formula; symmetry; system; functional; remark; result; expt.
MgCuP; No. 189; -; PBEsol; -; lowest optical phonon frequency at Γ (imaginary shown as negative) 91.08 cm⁻¹; -
Au10Zn2Bi; No. 2; substitutional Al impurity at the Zn site (site 1 of 2), 1 out of 4; PBEsol; -; substitution energy E_sub -0.6 eV; -
InAu2Sb(11-20); No. 166; 4.2 Å thick layer; HSE06; -; work function Φ 4.1 eV; -
PtCu3(100); No. 139; 9.3 Å thick layer; r²SCAN; doubtful; density of states within about 0.2 eV of the Fermi energy 0.276 states/eV per atom; -
Hf2CrN3(001); No. 139; 19.7 Å thick layer; PBEsol; -; surface energy 1.1 J/m^2; -
CdSnO2; No. 1; neutral Sn vacancy defect (site 1 of 3), 24-atom host supercell; r²SCAN+D3(BJ); doubtful; "net magnetic moment of the simulation cell (spin only) 0.149 μ_B; highest spin magnetic moment among all atomic sites 0.065 μ_B"; -
Li2PbGeSe4; No. 121; -; PBEsol; -; "C13 29.47 GPa; C33 47.78 GPa; C44 17.43 GPa; ν (Hill average) 0.310; vL (polycrystal) 3.368 km s⁻¹; speed of sound (shear waves, polycrystal) 1.768 km s⁻¹"; -
ZrNb2Ti3Ge2Si; Amm2; -; PET-MAD-S 1.6 (machine-learned potential); -; "Hill shear modulus 81.22 GPa; Hill-averaged Young's modulus 204.5 GPa; maximum zone-centre vibrational frequency of the computational cell 443.5 cm⁻¹; E_mix (ref. Zr3Ti3Ge2Si and Nb3Ti3Ge2Si, both P-62m) 5.955 meV per atom; ν (Hill average) 0.259; vL (polycrystal) 6.185 km s⁻¹"; -
BaIrNiAs2(100); No. 119; 4.0 Å thick layer; rev-vdW-DF2; doubtful: it includes the strain energy of another functional's geometry; surface energy 0.9 J/m^2; -
LiSr2RuO6(100); No. 87; 8.2 Å thick layer; PBEsol+DMFT; -; "maximum PM-phase persistent d-shell moment 1.338 μ_B; maximum equal-time d-shell moment 2.026 μ_B"; -
Fe3Pt(100); No. 139; 5.5 Å thick layer; PBEsol; -; "mean nearest-neighbor separation 2.517 Å; distance between the top and bottom atomic planes of the slab 3.762 Å; min. internuclear distance 2.480 Å"; -
PBr5 (phosphorus pentabromide); No. 57; -; HSE06; -; "calculated maximum gap around the Fermi energy 2.701 eV; calculated energy gap between occupied and unoccupied states 2.701 eV"; -
Ti3IrO(110); No. 63; 5.7 Å thick layer; r²SCAN; -; "mean nearest-neighbor separation 2.138 Å; distance between the top and bottom atomic planes of the slab 4.751 Å; min. internuclear distance 1.987 Å"; -
RbScTe2; No. 166; substitutional Bi impurity at the Te site, 1 out of 14; r²SCAN; doubtful: the k-mesh, or the interpolation on it, may be too coarse; average distance from the dopant site to its 3 nearest neighbors 2.994 Å; -
Zn3Ta2O8; No. 15; -; HISS; -; "calculated maximum gap around the Fermi energy 6.332 eV; calculated energy gap between occupied and unoccupied states 6.332 eV"; band gap 4.5 eV (powder, UV-Vis diffuse reflectance)
Pd12Sn3Bi; No. 123; -; r²SCAN+SOC; -; density of states within about 0.4 eV of the Fermi energy 0.298 states/eV per atom; -